Computed values

Ta2CuAl (space group P4/mmm) by r²SCAN -> density of states within about 0.2 eV of the Fermi level 0.693 states/eV per atom, mean Fermi velocity 3.760 10⁵ m/s, shear modulus (Hill average) 74.12 GPa, Young's modulus (Hill average) 195.3 GPa, elastic constant C11 335.2 GPa, elastic constant C12 88.60 GPa
antifluorite Mg2Ge (space group Fm-3m), at 1.5 GPa by HSE -> calculated smallest direct gap 1.945 eV [measured: Mg2Ge (Fm-3m) at ambient pressure: smallest direct gap 1.64 eV]
InP, at a pressure of 4 GPa by GW (G0W0@PBE) -> calculated band gap 1.54 eV [measured: InP (F-43m) at ambient pressure: band gap 1.35 eV (300 K)]
cubic diamond (C), -0.8% isotropic strain within the (001) plane by LCBOP (force field) -> volume 5.6 Å³/atom [measured: unstrained C (Fd-3m): volume 5.67 Å³/atom (323 K, diffraction)]
A15 Ta3Si by DFT-LDA -> density of states within about 0.2 eV of the Fermi level 1.059 states/eV per atom
B2NP (space group P-4m2), ε_[001] = -0.5%, uniaxial by GGA-PBEsol -> shear modulus (Hill average) 215.5 GPa, Young's modulus (Hill average) 494.7 GPa, elastic constant C11 516.1 GPa, elastic constant C12 41.52 GPa, elastic constant C13 122.9 GPa
YAuGe (space group P63mc) by GGA-PBE (remark: doubtful) -> density of states within about 0.2 eV of the Fermi level 0.152 states/eV per atom
cubic RbMgF3 by WC -> formation energy -3.26 eV/atom
Ta2VNbC2 (space group P3m1) by revPBE -> calculated band gap 0.00 eV
scheelite-type KTcO4 by r²SCAN -> volume 16.7 Å³/atom [measured: volume 16.99 Å³/atom (diffraction)]
GaAs, uniaxial ε_[110] = +2.4%, ε_⊥ = 0 by GW (G0W0@PBE) -> calculated smallest direct gap 0.818 eV [measured: unstrained GaAs (F-43m): band gap 1.42 eV (296 K, photoluminescence peak)]
SnSiGe2 (space group P-4m2) by PET-OMAD-S (machine-learned potential) (remark: without LO-TO splitting) -> highest zone-center phonon 357 cm-1
zinc-blende BN, -3% isotropic strain within the (110) plane by WC -> hole mass (harmonic mean over directions) 0.527 m_e, energy relative to the unstrained cell 36.55 meV/atom, mean in-plane stress, positive in tension -34.54 GPa
MgMoN2 (space group P63/mmc), -2% biaxial strain in the (0001) plane by GGA-PBEsol -> strain normal to the (0001) plane 0.737 %
C54-TiSi2, ε_[010] = +0.75%, uniaxial by GGA-PBEsol -> resistivity at 300 K 11.2 μΩ cm [measured: unstrained TiSi2 (Fddd): resistivity 16.1 μΩ cm]
ordered Si0.5Ge0.5 (space group P-6m2) by r²SCAN -> formation energy 0.03 eV/atom